First-principles data

Zr₃K₂N₄Te (space group P4/nmm)
functional: r²SCAN
density: 4.46 g/cm³
energy above competing phases: 179 meV/atom
cohesive energy: 5.47 eV/atom

ZnMg₁₁Se₁₂ (space group P3m1)
functional: r2SCAN+rVV10
energy above competing phases: 32 meV/atom

Al₄GaSc₂BiO₁₂ (space group Pmmn), without spin polarization
functional: r²SCAN
density: 5.74 g/cm³
cohesive energy: 6.05 eV/atom

chalcopyrite ZnGeAs2 (space group I-42d)
functional: QSGW with the vertex
band gap by QSGW with the vertex: 1.18 eV
least direct gap by QSGW with the vertex: 1.18 eV
experimental value: band gap 1.15 eV (chalcopyrite, at Γ)

LiGeS (space group R-3m)
functional: r²SCAN
formation energy: -0.86 eV per atom

PdIr₃Si₂ (space group P-4m2)
functional: r²SCAN
net magnetic moment: 0.00 μB per atom

RhCo₂ (space group I4/mmm)
functional: r²SCAN
formation energy: -0.01 eV per atom

Li2Zn2GaAlAs4 (space group I-42m), (102) surface
functional: r²SCAN
surface energy: 0.61 J/m²

triiron aluminide (space group P4/mmm)
functional: r²SCAN
formation energy: -0.14 eV per atom
experimental value: Fe3Al (Fm-3m): formation enthalpy -78 kJ/mol (assessed experimental data)

In₉RbAs₈Te₂ (space group I-4m2)
functional: r2SCAN+rVV10
formation energy: -0.46 eV per atom

indium oxyfluoride (space group Pmmn)
functional: optB86b-vdW
volume: 13.2 Å³ per atom
experimental value: InOF (Fddd): volume 12.48 Å³/atom (diffraction)

trititanium pentoxide(100) surface (space group C2/m)
functional: r²SCAN
surface energy: 0.89 J/m²

PaYO₄ (space group I4₁/amd)
functional: r²SCAN
calculated least direct gap: 3.39 eV

pyrochlore-type lead titanium oxide
functional: r2SCAN+U
bulk modulus: 151 GPa
experimental value: PbTiO3 (tetragonal perovskite, P4mm): bulk modulus 88 GPa (single crystal, Brillouin light scattering)

TaNbC2 (space group P63/mmc)
functional: r²SCAN
density: 11.10 g/cm³
energy above competing phases: 66 meV/atom
cohesive energy: 8.02 eV/atom
states at Fermi level: 0.22 per eV per atom

Cr₂Te₄O₁₁(10-2) surface (space group P2₁)
functional: r²SCAN
surface energy: 0.74 J/m²

Mo₆RaO₁₂(100) surface (space group I4/m)
functional: r²SCAN
remark: on (100), nearest to Mo and O
barrier to splitting gaseous H2 in r2SCAN: 0.02 eV
barrier to splitting adsorbed H2 in r2SCAN: 0.30 eV
transition-state energy for splitting H2 in r2SCAN: 0.02 eV

Ni₁₁Y₃ (space group Fm-3m)
functional: r²SCAN
density: 7.61 g/cm³
energy above competing phases: 113 meV/atom
cohesive energy: 4.75 eV/atom
states at Fermi level: 0.62 per eV per atom

Ga₂Mg₄LiNaTe₈ (space group P-42m)
functional: HSE
calculated band gap with spin-orbit coupling: 2.46 eV

Mg2AlGe2P5 (space group P21)
functional: r²SCAN
density: 2.86 g/cm³
energy above competing phases: 12 meV/atom
cohesive energy: 3.63 eV/atom

CsSeH (space group P21/m)
functional: HSE
net magnetic moment: 0.00 μB per atom

Al₆ZnGeP₈ (space group Cm)
functional: HSE
calculated band gap: 1.36 eV

Zn₅Ge₄Ta₂O₁₈ (space group R-3)
functional: r2SCANh
calculated band gap: 4.77 eV

CdAu₂Pt₂ (space group R-3m)
functional: r²SCAN
volume: 16.8 Å³ per atom